{"compound": "triclinic UCr₂Rb₂O₁₀", "space_group": "#2", "method": "hybrid DFT (HSE06)", "computed least direct gap [eV]": 4.06, "computed band gap with spin-orbit coupling [eV]": 3.75}
{"compound": "orthorhombic MgSr₂AsP", "space_group": "#36", "method": "r2SCAN+rVV10", "computed least direct gap [eV]": 1.69}
{"compound": "monoclinic IrPb₂F₈", "space_group": "#12", "method": "hybrid DFT (HSE06)", "computed least direct gap [eV]": 1.97}
{"compound": "Sc2SeO6", "space_group": "P321", "method": "hybrid DFT (HSE06)", "computed least direct gap [eV]": 4.36, "computed band gap with spin-orbit coupling [eV]": 4.24}
{"compound": "KPbNiF6", "space_group": "P312", "method": "hybrid DFT (HSE06)", "computed least direct gap [eV]": 1.57, "computed band gap with spin-orbit coupling [eV]": 1.17}
{"compound": "Ba2ThBe2As4", "space_group": "C2/m", "method": "hybrid DFT (HSE06)", "computed least direct gap [eV]": 0.88, "computed band gap with spin-orbit coupling [eV]": 0.59, "computed least direct gap with spin-orbit coupling [eV]": 0.84}
{"compound": "Cs3Pr2SmTe6", "space_group": "C2/m", "method": "hybrid DFT (HSE06)", "remark": "4f levels left out", "computed least direct gap [eV]": 2.42, "computed band gap with spin-orbit coupling [eV]": 1.60, "computed least direct gap with spin-orbit coupling [eV]": 2.30}
{"compound": "SrMgBiF", "space_group": "P4/nmm", "method": "hybrid DFT (HSE06)", "computed least direct gap [eV]": 1.40, "computed band gap with spin-orbit coupling [eV]": 0.78, "computed least direct gap with spin-orbit coupling [eV]": 0.80}
{"compound": "PaTe2I2", "space_group": "C2/m", "method": "hybrid DFT (HSE06)", "computed least direct gap [eV]": 1.15}
{"compound": "monoclinic AuCuRb₄P₂", "space_group": "#12", "method": "hybrid DFT (HSE06)", "computed least direct gap [eV]": 1.65, "computed band gap with spin-orbit coupling [eV]": 1.61, "computed least direct gap with spin-orbit coupling [eV]": 1.61}
{"compound": "RbPu2SbS8", "space_group": "Cm", "method": "r2SCAN+rVV10", "computed least direct gap [eV]": 0.48, "computed band gap with spin-orbit coupling [eV]": 0.45}
{"compound": "Ag2InPaI8", "space_group": "P-1", "method": "r2SCAN+rVV10", "computed least direct gap [eV]": 0.54, "computed band gap with spin-orbit coupling [eV]": 0.39}
{"compound": "hexagonal Ca₃Mn(SO₄)₂(OH)₆·3H₂O", "space_group": "#194", "method": "r2SCAN+U", "computed least direct gap [eV]": 3.35}
{"compound": "trigonal SnMg₂Tl₃F₉", "space_group": "#164", "method": "DFT (r2SCAN)", "computed least direct gap [eV]": 3.54, "computed band gap with spin-orbit coupling [eV]": 3.22}
{"compound": "CuGa2Cl8", "space_group": "P21/c", "method": "hybrid DFT (HSE06)", "computed least direct gap [eV]": 3.04}
{"compound": "trigonal PuCrLaO₆", "space_group": "#163", "method": "hybrid DFT (HSE06)", "computed least direct gap [eV]": 2.00}
{"compound": "monoclinic YSeO₄Cl", "space_group": "#12", "method": "hybrid DFT (HSE06)", "computed least direct gap [eV]": 4.62, "computed band gap with spin-orbit coupling [eV]": 4.62}
{"compound": "rhombohedral IrPbK₃O₆", "space_group": "#167", "method": "hybrid DFT (HSE06)", "computed least direct gap [eV]": 1.67}
{"compound": "hexagonal ZnMnRbH₆", "space_group": "#187", "method": "DFT (r2SCAN)", "computed least direct gap [eV]": 0.48}
{"compound": "orthorhombic GeSe", "space_group": "#59", "method": "hybrid DFT (HSE06)", "computed least direct gap [eV]": 0.46, "computed band gap with spin-orbit coupling [eV]": 0.42, "computed least direct gap with spin-orbit coupling [eV]": 0.45, "experiment": "GeSe (Pnma): band gap = 1.0 eV (single crystal, optical absorption); GeSe (orthorhombic layered, Pnma): smallest direct gap = 1.21 eV (300 K, photoreflectance)"}
{"compound": "orthorhombic In₂PbTe₂Se₂", "space_group": "#66", "method": "r2SCAN+rVV10", "computed least direct gap [eV]": 1.50, "computed band gap with spin-orbit coupling [eV]": 1.26}
{"compound": "triclinic NbRbO₃", "space_group": "#2", "method": "hybrid DFT (HSE06)", "computed least direct gap [eV]": 5.07, "computed band gap with spin-orbit coupling [eV]": 5.07}
{"compound": "rhombohedral PaYbSr₂O₆", "space_group": "#166", "method": "DFT (r2SCAN)", "computed least direct gap [eV]": 1.04, "computed band gap with spin-orbit coupling [eV]": 0.69}
{"compound": "Fr2KH3", "space_group": "Immm", "method": "hybrid DFT (HSE06)", "computed least direct gap [eV]": 3.14, "computed band gap with spin-orbit coupling [eV]": 3.05, "computed least direct gap with spin-orbit coupling [eV]": 3.10}